DFT results

## sudovikovite (platinum(IV) selenide), +1.5% biaxial strain in the (0001) plane
r2SCAN+D3(BJ) results
volume: 20.8 Å³/atom
experiment: unstrained PtSe2 (P-3m1): volume = 20.18 Å³/atom (diffraction)

## Nb3MoRu2 (P4/mmm), -1.5% uniaxial strain along [001]
PET-OMAD-S (machine-learned potential) results
volume: 15.7 Å³/atom

## alpha-tetrafluoromethane, +1% biaxial strain in the (001) plane
HSE06+D3 results
longest distance from C to its first shell of neighbours: 1.326 Å
strain normal to the (001) plane: -0.627 %

## ordered AlTe0.5Se0.5 (Ima2)
DFT-PBEsol results
volume: 24.2 Å³/atom

## NiAg3Al3 (R3m)
PET-OMat-S (machine-learned potential) results
energy of formation: -0.06 eV/atom

## Sr4TiCoO8 (Cmmm)
MACE-MPA-0 (machine-learned potential) results
shear modulus (Hill average): 46.39 GPa
Young's modulus (Hill average): 119.6 GPa
Poisson's ratio (Hill average): 0.289
longitudinal speed of sound in a polycrystal: 5.535 km/s
transverse speed of sound in a polycrystal: 3.017 km/s
elastic Debye temperature: 419.5 K

## FeRh4ZnPb2 (P4/mmm)
MACE-MPA-0 (machine-learned potential) results
elastic constant C44: 60.15 GPa
Poisson's ratio (Hill average): 0.394
longitudinal speed of sound in a polycrystal: 4.014 km/s
transverse speed of sound in a polycrystal: 1.677 km/s
elastic Debye temperature: 223.3 K

## Pd8Al (I4/mmm)
PBEsol+DMFT results
largest lasting moment of a d shell in the paramagnet: 0.075 μB
largest instantaneous moment of a d shell: 0.701 μB
mass enhancement of the quasiparticles: 1.146

## KAgHgS2 (P1)
MGGAC results
mean electron mass: 0.31 m_e

## YLuBi2 (P4/mmm), on the lattice of YUBi2
LDA (VWN) results
density of states within about 0.2 eV of the Fermi level: 0.141 states/eV per atom

## Zr3Ni (Pm-3n)
EAM (force field) results
remark: without LO-TO splitting
top optical phonon: 335 cm-1

## URuGa5 (P4/mmm)
DFT-PBEsol results
remark: not the ground state
volume: 17.5 Å³/atom

## ScCoBC (Pm), Pm order with 33% unlike pairs
DFT-HSE06 results
remark: doubtful: it includes the strain energy of another functional's geometry
energy of formation: -0.20 eV/atom

## Ti4SiC2N3 (R3m)
PET-OMat-S (machine-learned potential) results
remark: without LO-TO splitting
top optical phonon: 690 cm-1

## C21H12OSe2 (P2/c)
PBEsol+D3 results
remark: doubtful: the cells may differ in a second way, such as a distortion that only some of them made, so their differences needn't come from the stated change
computed band gap: 0.88 eV

## Ag5Sn2 (P-1), +1.6% biaxial strain in the (010) plane, other dimensions held
DFT-r2SCAN results
computed band gap: 0.00 eV

## WPt6Ga (P4/mmm)
DFT (LDA) results
density of states within about 0.2 eV of the Fermi level: 0.675 states/eV per atom

## TeCl (P-1)
rev-vdW-DF2 results
remark: doubtful: it relaxed to a cell whose proportions differ from the given one's by over 8%
hole mass (harmonic mean over directions): 1.622 m_e

## alpha-GaAgO2
SevenNet-l3i5 (machine-learned potential) results
bulk modulus: 136 GPa
experiment: bulk modulus = 172 GPa (delafossite, powder, high-pressure X-ray diffraction)

## tetradecafluoropentacene (C2/m), at 8 GPa
r2SCAN+D3(BJ) results
computed smallest direct gap: 2.260 eV
experiment: C22F14 (P21/c): band gap = 2.5 eV (film, 10 nm)

## dimanganese trisulfide (R-3c), -1.5% biaxial strain in the (0001) plane
v2-sregTM results
net moment: 0.00 μB/atom

## MgLa2Te4 (R-3m)
optB88-vdW results
mean electron mass: 0.64 m_e

## Fe3Ir (P63/mmc), +1.5% biaxial strain in the (0001) plane
WC results
density of states within about 0.2 eV of the Fermi level: 1.252 states/eV per atom

## CsCdCoH6 (P312), at 3 GPa
PET-OMat-S (machine-learned potential) results
volume: 12.8 Å³/atom

## Ga2B2As3Sb (P3m1), +2% biaxial strain in the (10-10) plane, other dimensions held
PBEsol+D3(BJ) results
computed band gap: 0.00 eV

## Ba7Sb3N2 (I4/mmm)
DFT-r2SCAN results
lattice constant a: 5.377 Å
lattice constant c: 29.41 Å
density: 5.292 g/cm³
mean distance to the nearest neighbour: 2.996 Å
shortest distance from Ba to its first shell of neighbours: 2.689 Å
longest distance from Ba to its first shell of neighbours: 3.052 Å

## CuAu-I-type PtMn, +3% biaxial strain in the (100) plane, other dimensions held
PBEsol+DMFT results
computed band gap: 0.00 eV
experiment: unstrained PtMn (P4/mmm): band gap = 0 eV (metallic, no gap)

## HfTiRhCu3 (P4mm), on the lattice of HfTiRhAu3
PBEsol+DMFT results
largest lasting moment of a d shell in the paramagnet: 0.546 μB
largest instantaneous moment of a d shell: 1.715 μB
mass enhancement of the quasiparticles: 1.560

## Nb2MnIn (P4/mmm), -1.5% biaxial strain in the (001) plane
DFT (LDA) results
computed band gap: 0.00 eV

## Ru3ZnGe2 (P4/mmm), at 9 GPa
MACE-MPA-0 (machine-learned potential) results
volume: 13.3 Å³/atom

## PbZnSSe (P63mc)
DFT-r2SCAN results
volume: 28.3 Å³/atom

## TaNi7 (P-6m2)
MACE-MPA-0 (machine-learned potential) results
remark: without LO-TO splitting
top optical phonon: 262 cm-1